How well do first-principles methods describe AgC3O4N (Pbca)?

Volume
- calculated, r²SCAN: 11.28 Å³/atom
- measured: 11.30 Å³/atom (293 K, diffraction)